Simulation summary

HSE06 run on Zr3SnN [Cmcm, orthorhombic], O-on-N substitution (O_N), 1 in 6 finished: ΔE_sub = -1.24 eV
HSE06 run on Zr3Ir2RhAl3 [P-62m, hexagonal], (10-10)-oriented surface, 18.3 Å film (remark: doubtful: it includes the strain energy of another functional's geometry) finished: surface energy = 2.24 J/m²
HSE06 run on ZnHg7Se2Te4S2 [P1, triclinic] (remark: doubtful: it includes the strain energy of another functional's geometry) finished: mixing enthalpy with respect to Cm Zn4SeTe2S and Cm Hg4SeTe2S = 5.271 meV per atom
SG4 run on Nb4Ru5Ni [C2/m, monoclinic], (100)-oriented surface, 13.4 Å film finished: work function φ = 3.61 eV
r2SCAN run on rock-salt mercuric telluride finished: cell volume per atom = 28.3 Å^3/atom [observed: HgTe (F-43m): volume 33.85 Å³/atom (diffraction)]
r2SCAN run on Pb2SnSTe2 [P3m1, trigonal], (11-20)-oriented surface, 4.4 Å film finished: surface energy = 0.17 J/m²
r2SCAN+D3(BJ) run on lithium niobite [R3m, rhombohedral], (11-20)-oriented surface, 7.2 Å film finished: calculated direct gap Eg,dir = 0.585 eV
SOGGA run on K6CdTe4 [P63mc, hexagonal], neutral Cd-site vacancy (V_Cd), 44-atom cell, from the pure elements (remark: doubtful: it includes the strain energy of another functional's geometry) finished: defect formation enthalpy ΔHf = 3.29 eV